Simulation summary

We ran PBEsol+U on ZnTe (remark: doubtful) and found that its static ε_r is 11. Experiment gives it a static permittivity of 9.7 (cubic, 298 K).
We ran PET-OMat-S (machine-learned potential) on Cu2SiO4 (#122) (under biaxial strain of +0.8% in the (001) plane) and found that its lowest ω_opt(Γ) (< 0 if imaginary) is 69.86 cm-1.
We ran r²SCAN on Rb2ZnO2 (Ibam) (remark: without LO-TO splitting) and found that its highest Γ-point phonon frequency is 479 cm-1.
We ran PBEsol+SOC on ordered Cs0.5K0.5Br0.5I0.5 (#160) and found that its calculated bandgap energy is 3.4 eV.
We ran HSE on InKRb2IBr3 (#6) and found that its ΔE_f is -1.6 eV per atom.
We ran LDA on BaTe3 (#12) (remark: doubtful: the cell is unstable against strain in DFT) and found that its Voigt–Reuss–Hill shear modulus is 11.55 GPa, its VRH-averaged elastic modulus E is 30.56 GPa, its Poisson's ratio (Voigt–Reuss–Hill average) is 0.323, its polycrystalline longitudinal elastic wave velocity v_l is 2.649 km s⁻¹, its transverse wave speed c_T in a polycrystalline solid is 1.353 km s⁻¹ and its Debye temperature from elastic wave velocities is 139.0 K.
When CsSnP (R3m) is calculated with r²SCAN+D3(BJ) (remark: doubtful: it includes the strain energy of another functional's geometry), the ΔE_f is -0.4 eV per atom.
We ran evGW0@r²SCAN on ZrAl2O5 (#63) (under biaxial strain of -0.5% in the (001) plane) and found that its calculated bandgap energy is 7.5 eV.
When Zn5MgSe4Te2 (#156) is calculated with HSE, the calculated minimum direct band gap is 1.582 eV and the hole effective mass (harmonic mean over directions) is 0.323 m0.
When Ge3Sb2Se2Te4 (R3m) is calculated with LDA+SOC (remark: doubtful: it includes the strain energy of another functional's geometry), the ΔE_f is -0.1 eV per atom.
We ran r²SCAN on GaZnBa (#44) (at the lattice parameters of SrZnGa) and found that its density of states within about 0.2 eV of the Fermi energy is 0.579 states/eV per atom, its directionally averaged bare plasma frequency is 2.835 eV and its ρ × λ (directional average) is 28.64 10⁻¹⁶ Ω m².
We ran HSE on Y2C (#194) and found that its calculated bandgap energy is 0.0 eV. Experimentally, Y2C (R-3m) has a band gap of 0 eV (metallic, no gap).
When MgGeN2 (#122) (9 GPa) is calculated with RS-DDH, the calculated bandgap energy is 4.7 eV. In the lab, MgGeN2 (Pna21) shows a band gap of 4.28 eV (film, optical transmittance).
We ran MACE-MPA-0 (machine-learned potential) on Sn3Zn3Sb4P2 (#8) and found that its Voigt–Reuss–Hill shear modulus is 15.58 GPa, its VRH-averaged elastic modulus E is 41.96 GPa, its highest Γ-point phonon frequency of the simulation cell is 323.7 cm-1, its mixing enthalpy with respect to R3m ZnSnP2 and R3m ZnSnSb2 is 17.36 meV per atom, its Poisson's ratio (Voigt–Reuss–Hill average) is 0.347 and its polycrystalline longitudinal elastic wave velocity v_l is 3.538 km s⁻¹.
We ran r²SCAN on AlB2-type MgB2 and found that its phonon-limited basal-plane resistivity at room temperature is 6.619 μΩ-cm, its ρ_ph(300 K) along c is 6.137 μΩ-cm, its electron-phonon interaction constant lambda is 0.678 and its electronic mean free path at room temperature is 18.32 nm. In the lab, it shows a resistivity of 8 μΩ cm (AlB2 type, 273 K), a resistivity of 16 μΩ cm (single crystal, 270 K, approximate) and an electron–phonon coupling constant of 0.89 (polycrystal, 87.7% dense, by McMillan's formula, McMillan formula with Tc = 39 K).
When Zn3PI3 (#6) (-3.6% [100] uniaxial strain) is calculated with r²SCAN, the cell parameter a is 6.666 Å, the b-axis length is 4.159 Å, the unit cell dimension c is 7.417 Å, the density is 4.908 g/cc, the mean distance to the closest neighbouring atom is 2.460 Å and the shortest Zn–X distance (X in the first shell) is 2.279 Å. When unstrained Zn3PI3 (disordered defect zincblende, F-43m) is measured, the density is 4.87 g/cm³.